scandium hafnium antimonide (ScHfSb) (P4/nmm)
functional: DFT (r2SCAN)
phonon contribution to the basal-plane electrical resistivity at 300 K: 34.12 uOhm cm
c-axis electron-phonon resistivity at 300 K: 113.0 uOhm cm
λ_e-ph: 0.416
300 K electron mean free path: 4.023 nm

BaCaGa intermetallic (I4mm)
functional: DFT (r2SCAN)
phonon contribution to the basal-plane electrical resistivity at 300 K: 39.79 uOhm cm
c-axis electron-phonon resistivity at 300 K: 71.55 uOhm cm
λ_e-ph: 0.438
300 K electron mean free path: 4.823 nm

BaSrCa₂Cu intermetallic (P4/mmm)
functional: DFT (r2SCAN)
phonon contribution to the basal-plane electrical resistivity at 300 K: 42.68 uOhm cm
c-axis electron-phonon resistivity at 300 K: 48.36 uOhm cm
λ_e-ph: 0.236
300 K electron mean free path: 6.951 nm

Ta₃In intermetallic (P4/mmm), +2.4% [001] uniaxial strain
functional: DFT-PBEsol
phonon contribution to the basal-plane electrical resistivity at 300 K: 20.55 uOhm cm
c-axis electron-phonon resistivity at 300 K: 57.09 uOhm cm
λ_e-ph: 0.314
300 K electron mean free path: 6.810 nm

Ti2CAs (R-3m)
functional: DFT (r2SCAN)
phonon contribution to the basal-plane electrical resistivity at 300 K: 30.03 uOhm cm
c-axis electron-phonon resistivity at 300 K: 246.0 uOhm cm
λ_e-ph: 0.670
300 K electron mean free path: 3.086 nm

hafnium zirconium molybdenum nitride (Hf₂Zr₃MoN₆) (P-62m)
functional: DFT (r2SCAN)
phonon contribution to the basal-plane electrical resistivity at 300 K: 87.24 uOhm cm
c-axis electron-phonon resistivity at 300 K: 29.10 uOhm cm
λ_e-ph: 0.568
300 K electron mean free path: 3.430 nm

Mg2Sc2Cd3Zn (P-4m2)
functional: DFT (r2SCAN)
phonon contribution to the basal-plane electrical resistivity at 300 K: 12.47 uOhm cm
c-axis electron-phonon resistivity at 300 K: 11.24 uOhm cm
λ_e-ph: 0.234
300 K electron mean free path: 13.06 nm

Hf2CuAs4 (P-4m2)
functional: DFT (r2SCAN)
phonon contribution to the basal-plane electrical resistivity at 300 K: 10.30 uOhm cm
c-axis electron-phonon resistivity at 300 K: 112.7 uOhm cm
λ_e-ph: 0.268
300 K electron mean free path: 14.42 nm

hexagonal TiB₂
functional: DFT-PBEsol
phonon contribution to the basal-plane electrical resistivity at 300 K: 5.968 uOhm cm
c-axis electron-phonon resistivity at 300 K: 7.512 uOhm cm
λ_e-ph: 0.116
300 K electron mean free path: 40.57 nm
experimental value: resistivity 9 μΩ cm (298 K, probably sintered sample), resistivity 6.5 μΩ cm (single crystal, along c, 293 K)

bcc Ba, under biaxial strain of -3% in the (001) plane
functional: DFT-PBEsol
phonon contribution to the basal-plane electrical resistivity at 300 K: 33.59 uOhm cm
c-axis electron-phonon resistivity at 300 K: 32.46 uOhm cm
λ_e-ph: 0.298
300 K electron mean free path: 8.363 nm
experimental value: unstrained Ba (bcc, Im-3m): resistivity 35.7 μΩ cm (293 K)

Ti2NAs (R3m)
functional: DFT (r2SCAN)
phonon contribution to the basal-plane electrical resistivity at 300 K: 21.66 uOhm cm
c-axis electron-phonon resistivity at 300 K: 27.54 uOhm cm
λ_e-ph: 0.149
300 K electron mean free path: 18.43 nm

gold antimonide (Au₂Sb) (P6₃/mmc)
functional: DFT (r2SCAN)
phonon contribution to the basal-plane electrical resistivity at 300 K: 15.70 uOhm cm
c-axis electron-phonon resistivity at 300 K: 21.95 uOhm cm
λ_e-ph: 0.651
300 K electron mean free path: 7.355 nm

Ta₂Nb₃C₂N₃ (P-6m2), lattice fixed to that of Ta₂Mo₃C₂N₃
functional: DFT-PBEsol
phonon contribution to the basal-plane electrical resistivity at 300 K: 16.74 uOhm cm
c-axis electron-phonon resistivity at 300 K: 108.0 uOhm cm
λ_e-ph: 0.344
300 K electron mean free path: 6.644 nm

CaCuAl intermetallic (P-62m)
functional: DFT (r2SCAN)
phonon contribution to the basal-plane electrical resistivity at 300 K: 15.47 uOhm cm
c-axis electron-phonon resistivity at 300 K: 16.91 uOhm cm
λ_e-ph: 0.340
300 K electron mean free path: 9.568 nm

Ag₅Cu₃ intermetallic (P4/mmm)
functional: DFT (r2SCAN)
phonon contribution to the basal-plane electrical resistivity at 300 K: 2.797 uOhm cm
c-axis electron-phonon resistivity at 300 K: 2.749 uOhm cm
λ_e-ph: 0.185
300 K electron mean free path: 31.62 nm

NbAu₂ intermetallic (P6/mmm)
functional: DFT (r2SCAN)
remark: doubtful
phonon contribution to the basal-plane electrical resistivity at 300 K: 27.38 uOhm cm
c-axis electron-phonon resistivity at 300 K: 13.52 uOhm cm
λ_e-ph: 0.303
300 K electron mean free path: 10.57 nm

strontium nickel gallium germanide (SrNiGaGe₂) (I4mm)
functional: DFT (r2SCAN)
phonon contribution to the basal-plane electrical resistivity at 300 K: 20.24 uOhm cm
c-axis electron-phonon resistivity at 300 K: 15.80 uOhm cm
λ_e-ph: 0.310
300 K electron mean free path: 11.29 nm

TaW3Mo3Al (R3), on the lattice of TaNb3Mo3Al
functional: DFT (r2SCAN)
phonon contribution to the basal-plane electrical resistivity at 300 K: 71.37 uOhm cm
c-axis electron-phonon resistivity at 300 K: 71.00 uOhm cm
λ_e-ph: 1.135
300 K electron mean free path: 1.788 nm

TaAgPtPd intermetallic (I-4m2), lattice fixed to that of TaRhPtPd
functional: DFT (r2SCAN)
phonon contribution to the basal-plane electrical resistivity at 300 K: 49.43 uOhm cm
c-axis electron-phonon resistivity at 300 K: 102.3 uOhm cm
λ_e-ph: 0.915
300 K electron mean free path: 3.739 nm

niobium oxide (NbO) (Pm-3m), +1% [111] uniaxial strain
functional: DFT (r2SCAN)
phonon contribution to the basal-plane electrical resistivity at 300 K: 18.75 uOhm cm
c-axis electron-phonon resistivity at 300 K: 19.21 uOhm cm
λ_e-ph: 0.526
300 K electron mean free path: 8.027 nm
experimental value: unstrained NbO (Pm-3m): resistivity 21 μΩ cm (295 K)

YScCu2 (P4/mmm)
functional: DFT (r2SCAN)
phonon contribution to the basal-plane electrical resistivity at 300 K: 21.65 uOhm cm
c-axis electron-phonon resistivity at 300 K: 28.90 uOhm cm
λ_e-ph: 0.433
300 K electron mean free path: 5.071 nm

PtCuIn₄ intermetallic (I422)
functional: DFT (r2SCAN)
phonon contribution to the basal-plane electrical resistivity at 300 K: 13.30 uOhm cm
c-axis electron-phonon resistivity at 300 K: 15.46 uOhm cm
λ_e-ph: 0.590
300 K electron mean free path: 8.442 nm

BaNaMg₂In₂ intermetallic (P-3m1), lattice fixed to that of BaCaMg₂In₂
functional: DFT (r2SCAN)
phonon contribution to the basal-plane electrical resistivity at 300 K: 35.56 uOhm cm
c-axis electron-phonon resistivity at 300 K: 114.8 uOhm cm
λ_e-ph: 0.560
300 K electron mean free path: 4.686 nm

yttrium scandium germanide (YScGe) (P4/nmm)
functional: DFT (r2SCAN)
phonon contribution to the basal-plane electrical resistivity at 300 K: 72.28 uOhm cm
c-axis electron-phonon resistivity at 300 K: 76.28 uOhm cm
λ_e-ph: 0.299
300 K electron mean free path: 3.776 nm

CaZrIr₂ intermetallic (P4/mmm)
functional: DFT (r2SCAN)
phonon contribution to the basal-plane electrical resistivity at 300 K: 4.767 uOhm cm
c-axis electron-phonon resistivity at 300 K: 3.760 uOhm cm
λ_e-ph: 0.105
300 K electron mean free path: 38.69 nm

Sc2N (P63mc)
functional: DFT (r2SCAN)
phonon contribution to the basal-plane electrical resistivity at 300 K: 35.34 uOhm cm
c-axis electron-phonon resistivity at 300 K: 56.79 uOhm cm
λ_e-ph: 0.318
300 K electron mean free path: 4.317 nm

lanthanum gold oxide (La₂AuO₂) (I4/mmm), lattice fixed to that of Y₂AuO₂
functional: DFT (r2SCAN)
phonon contribution to the basal-plane electrical resistivity at 300 K: 9.916 uOhm cm
c-axis electron-phonon resistivity at 300 K: 367.0 uOhm cm
λ_e-ph: 0.185
300 K electron mean free path: 20.25 nm

WCu₂Ag intermetallic (P4/mmm), lattice fixed to that of WPd₂Ag
functional: DFT-PBEsol
phonon contribution to the basal-plane electrical resistivity at 300 K: 13.61 uOhm cm
c-axis electron-phonon resistivity at 300 K: 26.78 uOhm cm
λ_e-ph: 0.385
300 K electron mean free path: 7.982 nm

LaAu2AgAl2 (P-3m1), on the lattice of SrAu2AgAl2
functional: DFT-PBEsol
phonon contribution to the basal-plane electrical resistivity at 300 K: 18.56 uOhm cm
c-axis electron-phonon resistivity at 300 K: 65.33 uOhm cm
λ_e-ph: 0.542
300 K electron mean free path: 6.252 nm

IrCu₇ intermetallic (P4/mmm)
functional: DFT (r2SCAN)
phonon contribution to the basal-plane electrical resistivity at 300 K: 6.793 uOhm cm
c-axis electron-phonon resistivity at 300 K: 6.577 uOhm cm
λ_e-ph: 0.166
300 K electron mean free path: 17.72 nm

Ti₄GaSiC₂ (P-6m2)
functional: DFT (r2SCAN)
phonon contribution to the basal-plane electrical resistivity at 300 K: 17.05 uOhm cm
c-axis electron-phonon resistivity at 300 K: 33.77 uOhm cm
λ_e-ph: 0.251
300 K electron mean free path: 9.195 nm

Zr₂CO (R-3m), +1% strain along [0001], no Poisson relaxation
functional: DFT-PBEsol
phonon contribution to the basal-plane electrical resistivity at 300 K: 12.06 uOhm cm
c-axis electron-phonon resistivity at 300 K: 34.06 uOhm cm
λ_e-ph: 0.452
300 K electron mean free path: 7.896 nm